Computed values

r²SCAN run on Pd2Pt2GeSi (Cm, No. 8), -2.4% uniaxial strain along [010] finished: a-axis lattice constant = 7.333 Å, unit-cell parameter b = 3.861 Å, c = 13.57 Å, density = 12.25 g/cm^3, mean nearest-neighbour distance = 2.457 Å, shortest Pd nearest-neighbour distance = 2.439 Å
HSE03 run on zinc-blende indium nitride finished: calculated band-gap energy = 0.34 eV [expt.: band gap = 0.61 eV (zincblende, direct)]
PET-OMAD-S+D3(BJ) (machine-learned potential) run on sylvanite AgAuTe4, +1.5% uniaxial strain along [010], other dimensions held (remark: doubtful: it relaxed to a cell whose proportions differ from the given one's by over 8%; without LO-TO splitting) finished: highest-frequency Γ mode without LO–TO splitting = 150 cm^-1 [expt.: unstrained AgAuTe4 (P2/c): highest zone-centre phonon = 158 cm⁻¹ (300 K, polarized Raman)]
LDA run on cuprokalininite (copper thiochromite) finished: D(E) averaged from about 0.4 eV below to about 0.4 eV above EF = 0.469 states/eV per atom, spin polarisation of the electronic states near the Fermi level = 76.23 %, largest atomic spin magnetic moment = 2.438 μB
SCAN run on HfV3O8 (P2/m) (remark: doubtful: it includes the strain energy of another functional's geometry) finished: E_form = -2.93 eV per atom
PBE run on D022 TaNi3 (I4/mmm) (remark: doubtful: it includes the strain energy of another functional's geometry) finished: E_form = -0.35 eV per atom
PBE run on CdMg7O8 (P2/m, No. 10) finished: cell volume per atom = 10.1 Å³/atom
r²SCAN run on CsNbO3 (cesium niobate) (R3m, No. 160) (remark: doubtful: it includes the strain energy of another functional's geometry) finished: E_form = -2.61 eV per atom
PBE+D3(BJ) run on MoSSe (P-6m2, No. 187), +1.2% biaxial strain in the (0001) plane finished: a-axis lattice constant = 3.248 Å, c = 12.33 Å, density = 6.102 g/cm^3, mean nearest-neighbour distance = 2.472 Å, shortest Mo nearest-neighbour distance = 2.423 Å, distance from Mo to its farthest first-shell neighbor = 2.520 Å
PBE run on Fe2CoNi (P4mm) finished: net magnetization = 1.96 μ_B/atom
PET-MAD-S 1.6 (machine-learned potential) run on SnCu (P4/mmm, No. 123) finished: minimum optical phonon frequency ω_min at the Γ point (imaginary modes negative) = 52.60 cm^-1
MACE-MPA-0 (machine-learned potential) run on paraelectric lithium niobate finished: minimum optical phonon frequency ω_min at the Γ point (imaginary modes negative) = -217.8 cm^-1
LDA run on NiAs-type CrSb (P63/mmc), at 15 GPa finished: D(E) averaged from about 0.2 eV below to about 0.2 eV above EF = 0.776 states/eV per atom, spin polarisation of the electronic states near the Fermi level = 21.44 %, largest atomic spin magnetic moment = 1.971 μB [expt.: CrSb (hexagonal, P63/mmc) at ambient pressure: ordered moment = 2.7 μB (for Cr, neutron diffraction)]
PBE run on InGaAl2Se6 (Cm) finished: cell volume per atom = 29.4 Å³/atom
rVV10 run on B2 PdCu (Pm-3m) (remark: doubtful) finished: D(E) averaged from about 0.2 eV below to about 0.2 eV above EF = 0.682 states/eV per atom
LDA run on AlGa (Pm-3m, No. 221) (remark: doubtful: it includes the strain energy of another functional's geometry) finished: E_form = 0.09 eV per atom